Simulation summary

c-BN, under biaxial strain of +1.6% in the (110) plane by DFT-r2SCAN => volume 6.1 Å³ per atom [experiment: unstrained BN (F-43m): volume 5.91 Å³/atom (diffraction)]
Ba2 Zn3 (R-3m, no. 166) by DFT-HSE06 => volume 34.7 Å³ per atom
Hg6S2TeSe3 (P1) by DFT-PBEsol => volume 28.5 Å³ per atom
In5 N4 P1 (R3m, no. 160) by SevenNet-l3i5 (machine-learned potential) => volume 17.8 Å³ per atom
Cu2 La1 Zn3 (P6/mmm, no. 191) by DFT-r2SCAN => volume 16.8 Å³ per atom
Al2 V2 Zr1 (P4/mbm, no. 127) by MACE-MPA-0 (machine-learned potential) => volume 16.4 Å³ per atom
antiperovskite Sr<sub>3</sub>SnO, -0.8% [001] uniaxial strain by DFT-PBEsol => volume 26.3 Å³ per atom
B1 Be2 F2 Fr1 O3 (R32, no. 155) by LDA+SOC => volume 13.2 Å³ per atom
Ge2 V1 (P6<sub>2</sub>22, no. 180) by DFT-HSE06 => volume 14.2 Å³ per atom
Hg1 Se2 Te3 Zn4 (R3m, no. 160) by DFT-r2SCAN => volume 27.5 Å³ per atom
Hf3 Nb5 Ru4 (I4/mmm, no. 139) by DFT-HSE06 => volume 17.2 Å³ per atom
Au1 Bi1 Rb2 (Cmcm, no. 63) by DFT-HSE06 => volume 40.4 Å³ per atom
N2 O1 Zr2 (I4/mmm, no. 139) by DFT (LDA) => volume 17.0 Å³ per atom
Nb4 Pt1 (C2/m, no. 12) by DFT-HSE06 => volume 17.0 Å³ per atom
SnNb2O6 (C2/c), -1.2% uniaxial strain along [100] by DFT-PBEsol => volume 12.8 Å³ per atom [experiment: unstrained SnNb2O6 (C2/c): volume 12.87 Å³/atom (diffraction)]
Bi4 O12 S1 Te1 (C222, no. 21) by rMS-RPBEl => volume 14.5 Å³ per atom